Calculated properties

| formula | symmetry | experimental value | method | remark | V/N [A^3/atom] |
|---|---|---|---|---|---|
| tetragonal GeAs | - | - | PBE | - | 21.0 |
| Cr1 Mo1 Si2 | #4 | - | SevenNet-0 (machine-learned potential) | - | 13.5 |
| FeCoNi2 | P4mm | - | PET-OMat-S (machine-learned potential) | - | 11.0 |
| Bi2 P2 S1 Te2 | #10 | - | PBEsol | - | 25.1 |
| HfNiSi | F-43m | - | MACE-MPA-0 (machine-learned potential) | - | 16.0 |
| InGa3Te4 | I-42m | - | MACE-MPA-0 (machine-learned potential) | - | 30.0 |
| Al2B2SbP3 | Fmm2 | - | MACE-MPA-0 (machine-learned potential) | - | 17.5 |
| Cu1 Mn1 | #166 | - | PET-OMat-S (machine-learned potential) | not the ground state | 12.1 |
| Ga1 Na1 S2 | #122 | - | PET-MAD-S 1.6 (machine-learned potential) | - | 22.8 |
| Hf1 Si4 Ti1 | #12 | - | r2SCAN | - | 15.2 |
| iridarsenite (IrAs2) | P21/c | volume = 17.34 Å³/atom (diffraction) | r2SCAN | - | 17.7 |
| alpha-quartz GeO2 | P3221 | volume = 13.53 Å³/atom (diffraction) | MACE-MPA-0 (machine-learned potential) | - | 14.4 |
| C1 Ge5 Si6 | #1 | - | PET-OMat-S (machine-learned potential) | - | 19.5 |
| chalcopyrite CdGeAs₂ | #122 | - | PET-OMat-S (machine-learned potential) | - | 26.4 |
| O4 Si1 Ti1 | #119 | - | rigid-ion Morse (force field) | - | 10.2 |
| Mg3 O4 Zn1 | #166 | - | PBE | - | 9.7 |
| cubic InAs | #216 | volume = 27.79 Å³/atom (diffraction) | PBE+D3(BJ) | - | 28.8 |
| Ga-jadeite (NaGaSi₂O₆) | - | volume = 10.41 Å³/atom (190 K, diffraction) | PBE | - | 10.9 |
| Ge3 Mo1 Si3 W2 | #5 | - | PW91 | - | 14.6 |
| Mo1 Se4 W1 | #51 | - | rev-vdW-DF2 | - | 21.1 |
| rock-salt TiN | Fm-3m | volume = 9.49 Å³/atom (diffraction) | PET-MAD-S 1.6 (machine-learned potential) | - | 9.5 |
| Al2 As1 In1 P2 | #44 | - | r2SCAN | - | 22.9 |
| hübnerite (MnWO₄) | - | volume = 11.53 Å³/atom (diffraction) | PBEsol | - | 11.2 |
| Cd4 Mg1 Se3 Te2 | #160 | - | MACE-MPA-0+D3(BJ) (machine-learned potential) | - | 30.8 |
| TaNbW6Si6Ge2 | Fmm2 | - | PET-MAD-S 1.6 (machine-learned potential) | - | 15.0 |
| As1 Ta1 | #187 | - | PBEsol | - | 17.1 |
| Lu2 O1 S5 Y2 | #5 | - | PBE | - | 22.6 |
| Zn2SSe | Cm | - | Stillinger-Weber (force field) | - | 21.4 |
| C3 Mo2 Nb2 Ta2 | #12 | - | PET-MAD-S 1.6 (machine-learned potential) | - | 13.4 |
| Sc2AlInN4 | Cmmm | - | SevenNet-l3i5 (machine-learned potential) | - | 11.1 |
| RbSn4P3O12 | F-43c | - | MACE-MPA-0 (machine-learned potential) | - | 19.3 |
| Ca1 Cd2 P2 | #164 | volume = 22.28 Å³/atom (diffraction) | r2SCAN | - | 22.5 |